{"compound": "IrAgK2Cl6", "space_group": "P-3m1", "system": "under uniaxial strain of +1% in the [1-100] direction", "method": "MACE-MPA-0 (machine-learned potential)", "mean atomic volume [Å^3/atom]": 29}
{"compound": "SnPt4", "space_group": "I4/m", "method": "HSE12s", "mean atomic volume [Å^3/atom]": 16}
{"compound": "InVSbF6", "space_group": "P3", "system": "+2% (0001) biaxial strain", "method": "r2SCAN+rVV10", "mean atomic volume [Å^3/atom]": 16}
{"compound": "ordered NiSe0.25Te0.75", "space_group": "R3m", "method": "HISS", "remark": "doubtful: it relaxed to a cell whose proportions differ from the given one's by over 8%", "mean atomic volume [Å^3/atom]": 21}
{"compound": "SnIn4", "space_group": "C2/m", "system": "-0.75% (001) biaxial strain", "method": "HSE06", "mean atomic volume [Å^3/atom]": 26}
{"compound": "Au8WHf", "space_group": "Cmmm", "method": "r2SCAN", "mean atomic volume [Å^3/atom]": 18}
{"compound": "magnesium boronitride", "space_group": "P4/mmm", "system": "under uniaxial strain of +1.2% in the [110] direction", "method": "MS1", "mean atomic volume [Å^3/atom]": 11, "experiment": "unstrained Mg3BN3 (P63/mmc): volume 12.46 Å³/atom (diffraction)"}
{"compound": "HgNiBa2", "space_group": "R3m", "method": "PBEsol", "mean atomic volume [Å^3/atom]": 37}